When C14H8Hg2I4S6 (space group P-1) (+1.5% biaxial strain in the (001) plane) is calculated with PET-OMat-S+D3(BJ) (machine-learned potential), the volume is 18.0 Å3/atom. When unstrained C14H8Hg2I4S6 (P-1) is measured, the volume is 17.91 Å³/atom (100 K, diffraction).